Calculations on tetragonal Mn$_{3}$Ta$_{2}$O$_{8}$ (space group I4$_{1}$/a, #88) with DFT-r2SCAN yield a rigidity modulus of 46 GPa and an elastic modulus (E) of 124 GPa.
Calculations on orthorhombic Ni$_{3}$Pt$_{13}$ (space group Amm2, #38) with DFT-r2SCAN yield a formation enthalpy of -0.06 eV per atom.
Calculations on monoclinic TlAsO$_{3}$ (space group P2$_{1}$/c, #14) with DFT-r2SCAN yield a density of 6.12 g/cm^3, an energy relative to competing phases of 41 meV/atom and an E$_{coh}$ of 3.91 eV per atom.
Calculations on monoclinic CrWO$_{4}$ (space group C2/m, #12) (temperature: 300) with DFT-r2SCAN (remark: without scattering by spins) yield a r2SCAN Boltzmann-transport lattice thermal conductivity κ$_{l}$ along the best-conducting direction at 300 K of 52.12 W m-1 K-1, an isotopically pure average lattice thermal conductivity at 300 K (r2SCAN, BTE) of 36.70 W m-1 K-1, an aa component of the lattice thermal conductivity tensor at 300 K (BTE with r2SCAN force constants) of 26.85 W m-1 K-1, a κ$_{lat}$,b (300 K, BTE, r2SCAN) of 52.12 W m-1 K-1 and a κ$_{L}$,c(300 K) from DFT (r2SCAN) + phonon BTE of 29.76 W m-1 K-1.
Calculations on a (11-20)-oriented surface of trigonal LiGa$_{7}$N$_{7}$H (space group P3m1, #156) with DFT-r2SCAN yield an E$_{surf}$ of 1.70 J/m^2.
With G₀W₀@r2SCAN, we obtain for tetragonal ordered Cs$_{2}$SnBr$_{1.5}$Cl$_{4.5}$ (space group P4mm, #99) (gap: G0W0) a calculated smallest direct gap from G₀W₀, neglecting the electron–hole interaction of 4.94 eV.
Calculations on tetragonal ordered BeTe$_{0.5}$Se$_{0.5}$ (space group P-4m2, #115) (temperature: 300, grain: 20) with Boltzmann equation in r2SCAN+rVV10 yield a BTE-calculated mean phonon thermal conductivity κ$_{ph}$ at 300 K using the r²SCAN functional of 49.69 W m-1 K-1, a smallest principal value of the lattice thermal conductivity tensor at 300 K from the Boltzmann transport equation with r²SCAN of 40.94 W m-1 K-1, a ratio of largest to smallest principal lattice thermal conductivity at 300 K from the phonon Boltzmann equation at the r²SCAN level of 1.32, an average phonon linewidth-to-frequency ratio at 300 K from the Boltzmann transport equation with r2SCAN of 0.29 %, a relative coherence contribution to the lattice thermal conductivity at 300 K (BTE, r2SCAN) of 0.09 % and a r²SCAN+rVV10 κ$_{l}$,avg at T = 300 K and grain size d = 20 nm of 7.8 W m-1 K-1.
With DFT-r2SCAN, we obtain for tetragonal Ta$_{2}$W$_{3}$Sb$_{2}$ (space group I4/mmm, #139) a calculated band gap of 0.00 eV.
Calculations on SrPb(BO3)2 (space group R-3) with DFT-PBEsol yield a n$_{∞}$ (PBEsol) of 1.98 and a ħω_min of the phonons linking the VBM to the CBM of 8.3 meV.
With r2SCAN+U, we obtain for rhombohedral MgNi$_{9}$Ge$_{2}$AsO$_{16}$ (space group R-3m, #166) a calculated band gap of 0.00 eV.
With DFT-r2SCAN, we obtain for a (110)-oriented surface of cubic Cs$_{2}$LiTaO$_{4}$ (space group Pm-3n, #223) (remark: perhaps lowered by a distortion) an E$_{surf}$ of 0.11 J/m^2.
Calculations on orthorhombic ordered BiOI$_{0.75}$Cl$_{0.25}$ (space group Amm2, #38) with DFT-HSE06 yield a calculated band gap of 2.33 eV. When BiOI0.75Cl0.25 (alloy, P4/nmm) is measured, the band gap is 1.81 eV (optical absorption edge).
Calculations on beta-vanadia (space group P2$_{1}$/m, #11) with a model fitted to full electron-phonon transport (PBEsol, on bands fitted to HSE06's) yield a maximum p-type power factor (direction-averaged, from a model fitted to full matrix elements) of 3.9 μW/(cm K²).
With r2SCAN+rVV10, we obtain for monoclinic Li$_{8}$(NO$_{3}$)$_{6}$(O$_{2}$) (space group P2$_{1}$/c, #14) a density of 2.43 g/cm^3, an energy relative to competing phases of 18 meV/atom and an E$_{coh}$ of 4.01 eV per atom.
With r2SCAN+rVV10, we obtain for ZrPt3 (space group P63/mmc) a cell volume per atom of 16.1 Å^3/atom. When ZrPt3 (Pm-3m) is measured, the volume is 15.88 Å³/atom (diffraction).
With strained cells' levels (r2SCAN, without spin-orbit coupling), we obtain for cubic Bi$_{2}$Nb$_{3}$Te$_{5}$ (space group I-43m, #217) (temperature: 600, bands: hse06, carriers: holes, doping: 19) a hole deformation potential Ξ$_{h}$ of 1.6 eV.